Computed values

BaSrTiSnO6 [I-4]
functional: PBEsol
theoretical energy band gap: 3.0 eV

Mo2S3Se [C2/m, no. 12], sheet, thickness 1 layer
functional: HSE06@PBE
theoretical energy band gap: 2.2 eV
experimental value: Mo2S3Se (alloy, P63/mmc): optical gap 1.79 eV (1 layer, photoluminescence)

Mo2S3Te, sheet
functional: WC
theoretical energy band gap: 1.4 eV

ScVAs2Br2 [Pm], sheet, 1 layer
functional: HSE06
theoretical energy band gap: 1.3 eV

Cd3S2Se [P3m1, no. 156]
functional: GLLB-SC
theoretical energy band gap: 1.6 eV

Si3GeSn2 [Imm2, no. 44], (100) face, 4.1 Å thick hydrogen-passivated film
functional: revPBE
theoretical energy band gap: 1.5 eV

GaAl3N4 [Pmn2_1, no. 31], (100) face, thickness t = 4.7 Å
functional: PBEsol
theoretical energy band gap: 1.8 eV
experimental value: GaAl3N4 (alloy, P63mc): band gap 5.2 eV (film, doped, 295 K, photoluminescence)

tantalum diarsenide [C2/m, no. 12], (100) face, thickness t = 8.1 Å
functional: PBEsol
theoretical energy band gap: 0.0 eV

Li2TaNbO6 [Amm2, no. 38], (010) face, thickness t = 6.6 Å
functional: PBE
theoretical energy band gap: 3.9 eV

Al2AsP [P-4m2, no. 115]
functional: GW (G0W0@PBE)
theoretical energy band gap: 1.8 eV

Bi2Sb2SeSTe4 [Cm, no. 8]
functional: PBE+D3
theoretical energy band gap: 0.2 eV

CaBeZnGe2 [P4/nmm, no. 129], (100) face, thickness t = 4.0 Å
functional: PBE
theoretical energy band gap: 0.0 eV

NaLiAl2Se4 [C2221], (100) surface, 9.1 Å film
functional: HSE06@PBE
theoretical energy band gap: 2.0 eV

Hf2ZrTiO8 [Pmmm, no. 47]
functional: PBE
theoretical energy band gap: 2.2 eV

PtCuAl4 [P4/mmm, no. 123], (101) face, thickness t = 6.7 Å
functional: LDA
theoretical energy band gap: 0.0 eV

Cd3HgTe4 [P-43m]
functional: PBEsol0
theoretical energy band gap: 1.8 eV
experimental value: Cd0.75Hg0.25Te (alloy, F-43m): optical gap 1.03 eV (film, electrodeposited, annealed at 300 C, optical absorption)

Na6PbO5 [I4mm], (100) surface, 11.7 Å film
functional: HSE06
theoretical energy band gap: 0.8 eV

CuVOTe [P4/nmm, no. 129], (100) face, thickness t = 5.4 Å
functional: PBEsol
theoretical energy band gap: 0.0 eV

Ga2AlAs3 [Imm2], (010) surface, 6.0 Å film
functional: MS2
theoretical energy band gap: 0.5 eV

Ba2AgSb [Fm-3m, no. 225], (110) face, thickness t = 14.8 Å
functional: PBE
theoretical energy band gap: 0.3 eV

Pb2SnSSe2 [P3m1, no. 156], (11-20) face, thickness t = 8.6 Å
functional: HSE06
theoretical energy band gap: 1.5 eV

SnCSi22 [Amm2, no. 38]
functional: LDA
theoretical energy band gap: 0.3 eV

Co3Ni [P4/mmm, no. 123], (110) face, thickness t = 6.9 Å
functional: vdW-DF-cx
theoretical energy band gap: 0.0 eV

1T-tin(IV) selenide [P-3m1, no. 164], sheet, N = 2 layers
functional: HSE06@PBE
theoretical energy band gap: 1.2 eV
experimental value: bulk SnSe2 (1T layered hexagonal (trigonal), P-3m1): band gap 1.0 eV (optical absorption)